Q: What does r2SCAN-L give for LiSc$_{2}$OsO$_{6}$ in #14?
A: The theoretical band gap is 0.49 eV.

Task: estimate the evGW0@r2SCAN result for K$_{4}$Na$_{2}$SbBi in #187.
Answer: theoretical band gap 0.90 eV

Task: estimate the LDA result for lanthanum gallium oxide (LaGaO$_{3}$) in #221.
Answer: theoretical band gap 3.35 eV
In experiments on LaGaO3 (Pnma), the band gap is 4.4 eV.

Q: What does TASK give for HfSn3S7Se in R3m (-2.4% biaxial strain in the (0001) plane, other dimensions held)?
A: The theoretical band gap is 1.35 eV.

Task: estimate the PBEsol result for HgAl$_{2}$Po$_{4}$ in #82 (+1% biaxial strain in the (001) plane).
Answer: theoretical band gap 0.22 eV

Q: What does PBEsol give for Sr4Zr3TiO12 in P4/mmm (at 2 GPa)?
A: The theoretical band gap is 1.89 eV.

Task: estimate the HSE06 result for magnesium tetraboride (MgB$_{4}$) in #62.
Answer: theoretical band gap 0.69 eV

Q: What does SOGGA11 give for CeRhIn in #189 (-1.5% biaxial strain in the (0001) plane)?
A: The theoretical band gap is 0.00 eV.

Task: estimate the r2SCAN-L result for ScHfAu$_{4}$ in #12 (+4.5% shear strain between [001] and [010]).
Answer: theoretical band gap 0.00 eV

Q: What does PBEsol give for Pb$_{2}$SeTe in #74?
A: The theoretical band gap is 0.00 eV.
In experiments on PbSe0.5Te0.5 (alloy, Fm-3m), the band gap is 0.3 eV (300 K, optical gap).

Q: What does HSE06 give for rock salt barium monosulfide in #225 (+2.4% biaxial strain in the (111) plane, other dimensions held)?
A: The theoretical band gap is 3.16 eV.
Measurements on unstrained BaS (NaCl type, Fm-3m) find a band gap of 3.81 eV (single crystal, 2 K, indirect, X conduction band to Γ valence band).

Q: What does GW (G0W0 from r2SCAN) give for Ga$_{4}$TaNb$_{3}$O$_{16}$ in #5 (-2.4% uniaxial strain along [001])?
A: The theoretical band gap is 4.95 eV.